Calculated properties

- CuPt-ordered Ga2PAs (space group R3m): DFT-PBE lattice constant a 3.977 Å, lattice constant c 19.49 Å, density 4.578 g/cm³, mean distance to the nearest neighbour 2.411 Å, shortest distance between two atoms 2.385 Å
- Al3GaO6 (space group Pm): DFT-PBEsol volume 9.3 Å³/atom
- W4S3Se5 (space group Pm): GFN1-xTB (tight binding) calculated widest gap near the Fermi level 1.458 eV, calculated gap between filled and empty levels 1.458 eV
- MnVO₄ (100) surface (space group Pmn2₁), 5.7 Å thick layer: DFT-PBE mean distance to the nearest neighbour 1.736 Å, distance between the film's outermost nuclei 6.196 Å, shortest distance between two atoms 1.595 Å
- YScInN₃ (11-20) surface (space group P3m1), 6.7 Å thick layer: DFT-r2SCAN surface energy 2.08 J/m2
- CuAl₅, (001) slab, ~13 Å thick ({111} of the parent cubic lattice), outermost Al replaced by Mg: DFT-PBE (remark: doubtful) density of states within about 0.2 eV of the Fermi level 0.361 states/eV per atom
- Sc₃In₂AlN₆ (space group C2/m): PET-OMAD-S (machine-learned potential) energy of formation -1.14 eV/atom
- InGa₂Al₂Sb₄As (space group Cm): AM05 (remark: doubtful: it includes the strain energy of another functional's geometry) energy of mixing from InGa2Al2Sb5 and InGa2Al2As5 in the Cm structure 18.85 meV/atom
- MoSeTe (space group P3m1), neutral vacant tellurium site (site 1 of 4), 36-atom supercell: rev-vdW-DF2 mean outward shift of the defect site's first shell of neighbours -0.029 Å, largest shift of a host atom 0.037 Å
- cadmoselite (CdSe), (10-10) surface, 14.9 Å thick layer: DFT-PBEsol ionization energy 5.67 eV; vs lab value: CdSe (wurtzite, P63mc): ionisation energy = 6.62 eV (photothreshold)
- PdNiGe2 (space group Pmm2): DFT-PBE bulk modulus 125 GPa
- InGaNSb (space group P3m1): RPBE+D3 density of states within about 0.2 eV of the Fermi level 0.207 states/eV per atom, mean Fermi velocity 4.395 10⁵ m/s
- SnSi₂Ge₃ (11-20) surface (space group P3m1), slab thickness 6.2 Å, H-passivated: DFT (LDA) electron affinity 3.30 eV
- wurtzite CdTe (10-10) surface (space group P6₃mc), 11.9 Å thick layer: PBE+D3(BJ) ionization energy 5.24 eV; vs lab value: CdTe (F-43m): ionisation energy = 5.9 eV (sum of gap and electron affinity)
- FeB-type TiSi (100) surface (space group Pnma), 16.3 Å thick layer: RPBE density of states within about 0.2 eV of the Fermi level 0.510 states/eV per atom
- SiGe (space group P3m1), phosphorus-for-germanium substitution, 1-in-18 replacement: DFT-PBE (remark: doubtful) net spin moment of the cell 0.498 μB, largest spin moment on one atom 0.012 μB
- In₂BiGaO₆ (space group R3): rSCAN hole mass (harmonic mean over directions) 2.117 m_e
- Mg₂PtSi (10-10) surface (space group P6₃/mmc), 7.4 Å thick layer: DFT (LDA) (remark: doubtful) density of states within about 0.2 eV of the Fermi level 0.454 states/eV per atom
- TaMoS₄ (space group P-6m2), yttrium-for-tantalum substitution, 1-in-4 replacement: PBE+D3(BJ) lattice constant a 3.285 Å, lattice constant c 12.01 Å, mean distance from the doped site to its 6 nearest neighbours 2.595 Å, change in volume per atom 3.698 %
- Ag₂CuSb (010) surface (space group Pmn2₁), 10.3 Å thick layer: DFT-r2SCAN (remark: doubtful: it includes the strain energy of another functional's geometry) surface energy 0.36 J/m2
- Heusler MnCo2Si (space group Fm-3m), (110) surface, 7.9 Å film: vdW-DF2 (remark: doubtful: it includes the strain energy of another functional's geometry) surface energy 1.75 J/m2
- Cd₅HgSe₃Te₃ (space group Cm): DFT-PBEsol bulk modulus 46 GPa
- rutile SnO₂ (100) surface, 9.5 Å thick layer: rigid-ion Morse (force field) surface energy 2.20 J/m2
- alpha-GeSe (space group Pnma), sheet, 1 layer: rev-vdW-DF2 electron affinity 3.54 eV; vs lab value: GeSe (Pnma): electron affinity = 4.27 eV (ionisation energy less the band gap)